PBE run on As1 In3 P1 Sb1 (Imm2, orthorhombic), under biaxial strain of -0.75% in the (001) plane finished: cell length a = 4.391 Å, cell length b = 4.391 Å, unit-cell parameter c = 18.80 Å, mass density = 5.240 g/cm3, avg. NN distance rNN = 2.668 Å, shortest As nearest-neighbour distance = 2.676 Å
r2SCAN run on Al3InN4 (Cm), -0.75% uniaxial strain along [010] finished: cell length a = 11.79 Å, cell length b = 3.178 Å, unit-cell parameter c = 5.587 Å, mass density = 4.518 g/cm3, avg. NN distance rNN = 1.914 Å, shortest In nearest-neighbour distance = 2.080 Å
PBEsol run on Mg1 S2 Se2 Zn3 (P3m1, trigonal), +3% [1-100] uniaxial strain finished: cell length a = 4.002 Å, unit-cell parameter c = 12.88 Å, mass density = 4.199 g/cm3, avg. NN distance rNN = 2.395 Å, shortest S nearest-neighbour distance = 2.329 Å, d_max from S to its first coordination shell = 2.451 Å
PBE run on α-cristobalite silica, -1% [001] uniaxial strain finished: cell length a = 5.088 Å, unit-cell parameter c = 7.039 Å, mass density = 2.190 g/cm3, avg. NN distance rNN = 1.625 Å, shortest O nearest-neighbour distance = 1.625 Å, d_max from O to its first coordination shell = 1.625 Å [measured: unstrained SiO2 (cristobalite, P41212): density 2.26 g/cm³ (X-ray density, phase in fly ash sintered at 1200 C, X-ray diffraction); unstrained SiO2 (α-cristobalite, P41212): a = 4.978, c = 6.948 Å]
PBE run on In4P2AsSb (R3m) finished: cell length a = 4.368 Å, unit-cell parameter c = 42.99 Å, mass density = 5.033 g/cm3, avg. NN distance rNN = 2.633 Å
PBE run on Cd2 Mg1 O6 Zn3 (C222, orthorhombic) finished: cell length a = 4.800 Å, cell length b = 14.34 Å, unit-cell parameter c = 4.796 Å, mass density = 5.444 g/cm3, avg. NN distance rNN = 2.041 Å, shortest Zn nearest-neighbour distance = 2.015 Å
PBEsol run on Co1 O1 Pd1 Te1 (R3m, rhombohedral) finished: cell length a = 3.170 Å, unit-cell parameter c = 21.54 Å, mass density = 8.207 g/cm3, avg. NN distance rNN = 2.097 Å
PBEsol run on B2 rhodium aluminide finished: cell length a = 2.972 Å, mass density = 8.213 g/cm3, avg. NN distance rNN = 2.574 Å, shortest Rh nearest-neighbour distance = 2.574 Å, d_max from Rh to its first coordination shell = 2.574 Å [measured: a = 2.98 Å (CsCl type), density 8.1 g/cm³ (X-ray)]
LDA run on Ge1 O8 Si1 Sn2 (C2/m, monoclinic) finished: cell length a = 8.996 Å, cell length b = 5.985 Å, unit-cell parameter c = 4.518 Å, mass density = 6.365 g/cm3, avg. NN distance rNN = 1.849 Å, lattice parameter β (conventional cell) = 91.08 deg
PBE run on FeB-type TiSi (Pnma), +2% uniaxial strain along [001] finished: cell length a = 6.503 Å, cell length b = 3.635 Å, unit-cell parameter c = 5.109 Å, mass density = 4.178 g/cm3, avg. NN distance rNN = 2.498 Å, shortest Ti nearest-neighbour distance = 2.581 Å [measured: TiSi (Pnma): a = 6.55, b = 3.64, c = 4.99 Å (published cell of synthetic TiSi, on the paper's own axes); unstrained TiSi (Pnma): density 4.21 g/cm³ (X-ray)]
PBE+D3(BJ) run on Mo1 S4 Ta1 (P-3m1, trigonal) finished: cell length a = 3.227 Å, unit-cell parameter c = 24.02 Å, mass density = 6.211 g/cm3, avg. NN distance rNN = 2.433 Å, shortest Mo nearest-neighbour distance = 2.415 Å, d_max from Mo to its first coordination shell = 2.417 Å
PBE run on Cd1 Mg3 O8 Zn4 (Pm, monoclinic) finished: cell length a = 7.848 Å, cell length b = 3.327 Å, unit-cell parameter c = 7.855 Å, mass density = 4.673 g/cm3, avg. NN distance rNN = 2.002 Å, lattice parameter β (conventional cell) = 95.03 deg